First-principles data

At the HISS level, CsCl-type RhAl shows a V/N of 13 A^3/atom.

According to HSE06 hybrid DFT, trigonal intermetallic La2Cu (P-3m1) has a theoretical band gap of 0.0 eV.

At the DFT (PBEsol) level, tetragonal intermetallic TaNbMo3 (I4mm) shows a ρλ perpendicular to the c-axis of 7.291 10⁻¹⁶ Ω m², a ν_VRH of 0.320, a speed of sound (longitudinal, polycrystalline) of 5.743 km/s, a speed of sound (shear waves, polycrystal) of 2.955 km/s and a Debye temperature derived from elastic moduli of 390.0 K.

According to DFT (PBEsol), tetragonal TiSiSb (P4/nmm) has a density of states N(E) averaged over approximately E_F ± 0.2 eV of 0.448 states/eV per atom, a Hill shear modulus of 99.17 GPa, a Young's modulus E in the Hill approximation of 233.7 GPa, an elastic tensor component C11 of 224.1 GPa, an elastic tensor component C12 of 81.08 GPa and an elastic tensor component C13 of 62.22 GPa.

Experimentally, BaTe (Fm-3m) has a volume of 42.62 Å³/atom (diffraction). According to LAK, rock-salt BaTe (Fm-3m) has a V/N of 46 A^3/atom.

According to DFT-LDA, CdLaYAl (F-43m) has a formation enthalpy of -0.4 eV atom⁻¹.

According to DFT (PBEsol), hexagonal intermetallic BaAuSn (P-6m2) (remark: without LO-TO splitting) has a highest-frequency Γ mode without LO–TO splitting of 136 1/cm.

At the DFT (PBEsol) level, cubic intermetallic CuAuSn (F-43m) shows a density of states N(E) averaged over approximately E_F ± 0.2 eV of 0.371 states/eV per atom, an average Fermi velocity of 11.09 10⁵ m/s, an elastic tensor component C11 of 101.8 GPa, an elastic tensor component C12 of 102.7 GPa, an elastic tensor component C44 of 7.79 GPa and a direction-averaged ω_p of 7.803 eV.

According to r2SCAN+SOC, hexagonal intermetallic LaRu2Zn3 (P6/mmm) has a theoretical band gap of 0.0 eV.

According to DFT (PBEsol), cubic intermetallic PdGaSn (F-43m) has a density of states N(E) averaged over approximately E_F ± 0.4 eV of 0.356 states/eV per atom and a maximum phonon frequency at Γ (simulation cell) of 184.4 1/cm.

At the SCAN level, Al2NP (Cm) shows a harmonic average of the effective mass of holes over crystal directions of 0.478 mₑ.

According to DFT-LDA, tetragonal YCuP2 (yttrium copper phosphide) (I-4m2) has a theoretical band gap of 0.0 eV.